DFT results

| compound | symmetry | case | functional | computed minimum vertical band gap [eV] | experiment |
|---|---|---|---|---|---|
| LaYSc2O6 | Cm | +2% biaxial strain in the (001) plane | PBE | 3.691 | - |
| SnGeSi2O8 | P3 | +0.8% biaxial strain in the (0001) plane | HSE06@PBE | 5.399 | - |
| Hf2GeSiO8 | I-4 | -2.4% biaxial strain in the (110) plane | PBEsol | 4.627 | - |
| GeSiN2O | P2_1 | +1.5% biaxial strain in the (100) plane | HSE06@PBE | 4.944 | - |
| TiHfO4 | F-43m | +1% biaxial strain in the (001) plane | LDA | 4.016 | - |
| HfZrGe2O8 | P2 | - | GW (G₀W₀@PBE) | 5.592 | - |
| Li2CdZnF6 | R3 | +1.6% uniaxial strain along [11-20] | HSE06@PBE | 6.262 | - |
| InAlO3 | R3m | - | r2SCAN+D3(BJ) | 1.241 | - |
| cubic BaTiO3 | Pm-3m | -1.5% uniaxial strain along [111] | r²SCAN | 2.180 | unstrained BaTiO3 (Pm-3m): band gap = 3.41 eV (thermal gap from high-temperature equilibrium conductivity (above 600 C), conductivity minimum vs PO2) |
| ScInN2 | P-6m2 | - | SCAN | 0.997 | - |
| ordered InSe0.5S0.5 | P-6m2 | - | LDA | 0.277 | - |
| argutite (germanium dioxide) | - | +2.4% biaxial strain in the (001) plane, other dimensions held | GW (G₀W₀@PBE) | 3.009 | unstrained GeO2 (rutile, P42/mnm): band gap = 4.68 eV |
| Cs2RbI3 | I4/mmm | - | HSE06@PBE | 4.861 | - |
| La3AlO6 | Amm2 | - | GW (G₀W₀@PBE) | 4.965 | - |
| YAl2N3 | Cmcm | - | PBE | 2.063 | - |
| SnSi5C6 | P3m1 | -1.6% biaxial strain in the (0001) plane | PBE | 2.189 | - |
| Pb2SnTiO6 | P4mm | - | HSE06 | 3.503 | - |
| cubic indium oxide | - | - | WC | 0.811 | band gap = 2.7 eV |
| Mg2CdZn5Se8 | R3m | -3% biaxial strain in the (0001) plane, other dimensions held | PBE | 1.008 | - |
| beta-tridymite SiO2 | P63/mmc | +0.75% shear strain between [0001] and [1-100] | HSE06@PBE | 7.131 | unstrained SiO2 (P42/mnm): optical gap = 8.75 eV (single crystal, 290 K, optical absorption threshold) |
| Pb2HfZrS6 | Pmm2 | - | PBE | 1.315 | - |
| CaPbSn2O6 | P4/mmm | - | HSE06@PBE | 4.401 | - |
| In2PAs | P-4m2 | - | GW (G₀W₀@PBE) | 0.627 | - |
| zinc chloride | - | two-dimensional structure, +2% biaxial strain in its plane | revPBE+D3(BJ) | 4.568 | - |
| SnTiO3 | Amm2 | - | PBE0 | 3.568 | - |
| fluorite calcium fluoride | - | -1% biaxial strain in the (111) plane | HSE06@PBE | 10.19 | unstrained CaF2 (fluorite, Fm-3m): smallest direct gap = 11.7 eV (single crystal, Γ15-Γ1 interband transition, above exciton peak, reflection spectra) |
| Au2PbS3 | Cc | - | SCAN | 0.415 | - |
| GeC3O8 | C2 | - | SCAN | 4.932 | - |
| CuBiO2 | P3m1 | at 16 GPa | mBJ | 0.657 | - |
| Mg2TiHfO6 | R3 | on the lattice of Mg2TiGeO6 | PBEsol | 3.935 | - |
| W3MoS4Se4 | P3m1 | -1% biaxial strain in the (0001) plane | PBE+D3(BJ) | 1.139 | - |
| SnGeO4 | P2/c | -1% biaxial strain in the (001) plane | HSE06@PBE | 2.994 | - |